| compound | space group | case | experimental value | method | remark | static k value |
|---|---|---|---|---|---|---|
| YInO₂S | P4mm | - | - | PBEsol | - | 12.8 |
| zinc-blende beryllium selenide | - | +1% biaxial strain in the (001) plane, other dimensions held | - | r2SCAN | - | 7.6 |
| Ga₃Al₃P₄Sb₂ | Pmm2 | - | - | PBEsol | doubtful | 13.3 |
| Cs₃KAu₂AsP | Pm | +1% biaxial strain in the (001) plane | - | PBEsol | doubtful | 15.0 |
| Mg₂CdZn₂Te₅ | Imm2 | - | - | PBEsol | - | 10.1 |
| KScO₂ | P6₃/mmc | - | - | r2SCAN | - | 15.1 |
| Cs2KAt3 | P-3m1 | - | - | PBEsol | - | 5.8 |
| orthorhombic lanthanum gallate | - | - | static permittivity 27 (by microwave measurement, on a polycrystal) | PBEsol | - | 27.1 |